Computed values

MgIr2 in P63/mmc by r²SCAN -> volume 16.2 Å³ per atom; vs expt.: volume = 16.17 Å³/atom (diffraction)
MnSn4TeSe4 in I4/m by PBEsol -> formation energy -0.34 eV per atom
MgCO3 in P321 by PBEsol -> calculated widest gap near the Fermi level 4.846 eV, calculated gap between filled and empty levels 4.846 eV
orthorhombic SiS2, Bi_Si defect, 1 out of 16 by r2SCAN+rVV10 -> net spin moment of the cell 1 μB, largest spin moment on one atom 0.272 μB
L12 PtNi3, Ta_Ni defect, 1 out of 24 by BEEF-vdW (remark: doubtful: it includes the strain energy of another functional's geometry) -> substitution energy -1.55 eV
La2CoAlO6 in #148, Mg_Co defect, 1 out of 4 by r²SCAN -> lattice constant a 5.469 Å, lattice constant c 13.18 Å, mean distance from the doped site to its 6 nearest neighbours 2.036 Å, change in volume per atom 4.334 %
PuSb(001) surface in #225, thickness t = 6.2 Å by PBEsol -> magnetic moment 2.53 μB per atom
Sc4Si3 in #220, As_Si defect, 1 out of 12 by TM -> density of states within about 0.4 eV of the Fermi level 0.577 states/eV per atom
Cu in #166 by rev-vdW-DF2 -> density of states within about 0.2 eV of the Fermi level 0.317 states/eV per atom, mean Fermi velocity 9.860 10⁵ m/s
HfTa4C5(001) surface in #87, thickness t = 8.9 Å by r²SCAN -> work function 3.42 eV
YbZn2As2 in P-3m1, (11-20) surface, 4.1 Å film by r2SCAN+SOC -> ionization energy 3.44 eV
TaCoAl2 in #123 by PBEsol -> density of states within about 0.4 eV of the Fermi level 0.452 states/eV per atom
Co4Ni2Cu in #156, Ru_Co defect (site 6 of 8), 12.5% Ru doping by HISS -> density of states within about 0.4 eV of the Fermi level 0.312 states/eV per atom, spin polarisation near the Fermi level -31.18 %, largest spin moment on one atom 2.117 μB
Ti2TaNbN4(100) surface in #139, thickness t = 10.8 Å by r2SCAN+SOC -> density of states within about 0.2 eV of the Fermi level 0.424 states/eV per atom
Ga2AlN2As in #6 by mBEEF -> density of states within about 0.4 eV of the Fermi level 0.065 states/eV per atom
Pd4Cd5 in #139 by MACE-MPA-0 (machine-learned potential) -> formation energy -0.31 eV per atom